DFT results

1. CsAuZnSe2 (C2/m), neutral Zn vacancy, 30-atom cell: PBEsol (remark: doubtful: the moment doesn't fit the electron count, so bands are partly filled on this k-mesh) calculated widest band gap in the vicinity of the Fermi level 1.655 eV, calculated highest occupied to lowest unoccupied eigenvalue gap 0.000 eV
2. AlNaSe2 (C2/c, #15), I_Se, 1 in 16: revTPSS calculated widest band gap in the vicinity of the Fermi level 2.391 eV, calculated highest occupied to lowest unoccupied eigenvalue gap 0.000 eV
3. NaO6Pb2Sc (R3, #146), Vac_O× (site 1 of 2), 30-atom cell: HSE06 calculated widest band gap in the vicinity of the Fermi level 1.149 eV, calculated highest occupied to lowest unoccupied eigenvalue gap 1.149 eV
4. Bi2O11Ti4 (P-1, #2), P_O (site 5 of 6), 1 in 22: HSE06 calculated widest band gap in the vicinity of the Fermi level 1.205 eV, calculated highest occupied to lowest unoccupied eigenvalue gap 1.205 eV, cell spin magnetic moment 1 μB, largest atomic spin magnetic moment 0.279 μB; vs measured: undoped Bi2O11Ti4 (monoclinic, C2/c): optical gap = 3.24 eV (powder, UV-Vis diffuse reflectance)
5. ordered HfS1.6Se0.4 (P3m1, #156), Vac_S× (site 2 of 8), 45-atom cell: r²SCAN+D3(BJ)-ATM calculated widest band gap in the vicinity of the Fermi level 0.643 eV, calculated highest occupied to lowest unoccupied eigenvalue gap 0.000 eV; vs measured: undoped HfS1.6Se0.4 (alloy, P-3m1): band gap = 1.73 eV (300 K, optical absorption edge)
6. Mg2Co3CuO8 (R3m), Rh substituting for Co, 1 in 6: HSE06 calculated widest band gap in the vicinity of the Fermi level 1.547 eV, calculated highest occupied to lowest unoccupied eigenvalue gap 0.369 eV, cell spin magnetic moment 4 μB, largest atomic spin magnetic moment 0.806 μB
7. ordered WSe1.5Te0.5 (P1, #1): TASK calculated widest band gap in the vicinity of the Fermi level 1.256 eV, calculated highest occupied to lowest unoccupied eigenvalue gap 1.256 eV
8. HgK2P2Rb2 (R-3m, #166): r2SCAN calculated widest band gap in the vicinity of the Fermi level 1.125 eV, calculated highest occupied to lowest unoccupied eigenvalue gap 1.125 eV